DFT results

* In₂HfS₃ in P2₁/m: a photodiode's simulation (drift-diffusion, with HSE06's gap and AMSET on r²SCAN's bands) photodiode 3 dB bandwidth 0.68 GHz, efficiency-bandwidth product 0.68 GHz, saturation current density J_sat 14683.5 A/cm², quantum efficiency under 580 nm illumination 100 %
* CuAlSeS in I212121: r²SCAN with the gap of HSE06, with independent particles 193 nm k value of the film 0.94, n_film(193 nm) 2.55
* BaTbCuO₂(BO₃) in P4bm: r²SCAN+U bulk modulus B 122 GPa
* ZnGa3ON3 in Pmn21: r2SCAN formation energy -0.90 eV/atom
* (107)-oriented Ba₃Sr₄O₇ surface in Immm: r2SCAN ionisation energy 3.28 eV
* CaScO(BO₃) in Pnma: r2SCAN static ε_r 13.1
* L12 MnZn₃: r2SCAN density 7.53 g/cm3, decomposition energy ΔE_d (compound minus competing phases) -17 meV atom⁻¹, atomization energy per atom 2.00 eV/atom, density of states at the Fermi energy 0.37 per eV per atom
* MgHgCd₂Se₄ in I4̄2m: r²SCAN with spin-orbit coupling split-off energy Δ_0 at the VBM in r²SCAN 0.322 eV, VBM spin splitting (r2SCAN) 0.000 meV, r2SCAN k-linear spin-splitting coefficient at the VBM 0.08 eV Å, Rashba-like share of the spin pattern at the top of the valence band (r2SCAN meta-GGA) 0.00 %, r²SCAN VB-edge uniaxial spin fraction 50 %
* Sr₄PdO₆ in R3̄c: AMSET without the carriers' screening of phonons (r²SCAN's bands fitted to HSE06's, with spin-orbit coupling) AMSET-calculated hole mobility μ_h at 900 K 0.0 cm²/(V s), AMSET-calculated p-type power factor maximized over carrier concentration at 900 K 1.2 μW/(cm K²), p-type Seebeck coefficient S (10¹⁹ cm⁻³, 900 K, AMSET) 575 uV/K, figure of merit zT at 900 K and optimal hole doping, using an assumed value of κ_l 0.10, AMSET-calculated p-type mobility at 900 K along the axis with the second-highest mobility 0.0 cm²/(V s), Fröhlich scattering rate for holes in the pristine material at 900 K 1114.9 per ps
* Bi₂W₂O₉ in Pbcn: r2SCAN formation energy -1.99 eV/atom
* double perovskite Ca₂AlNbO₆: HSE06 net spin moment 0.00 μB per atom
* (101̄0)-oriented W₆Mo surface in R3̄: r2SCAN surface formation energy 3.64 J/m²
* Sc₃ReO in R3̄c: r2SCAN net spin moment 0.00 μB per atom
* orthorhombic MgSiN₂: r2SCAN lattice thermal conductivity along the a axis at 300 K from the Boltzmann transport equation with r2SCAN 53.65 W/m-K, r2SCAN lattice thermal conductivity κ_L in the b direction at 300 K from the phonon Boltzmann equation 60.83 W/m-K, κ_L,c(300 K) from DFT (r2SCAN) + phonon BTE 60.41 W/m-K, r2SCAN BTE mean free path Λ_50 at 50% thermal conductivity accumulation at 300 K 215.6 nm, mean κ_lat at 300 K with no phonon–isotope scattering (r2SCAN phonon BTE) 61.00 W/m-K, four-phonon (4ph) share of scattering among the phonons responsible for heat transport at 300 K from the Peierls–Boltzmann equation in r2SCAN 2.0 %; vs measured: thermal conductivity = 23 W/(m K) (polycrystal, 300 K)
* 2H-CuAlO2 in P63/mmc: r²SCAN+U density 5.12 g/cm3, decomposition energy ΔE_d (compound minus competing phases) -43 meV atom⁻¹; vs measured: CuAlO2 (rhombohedral, R-3m): density = 5.104 g/cm³ (X-ray)
* (201)-oriented Sc₄SeS₄ surface in C2/m: r2SCAN surface formation energy 0.53 J/m²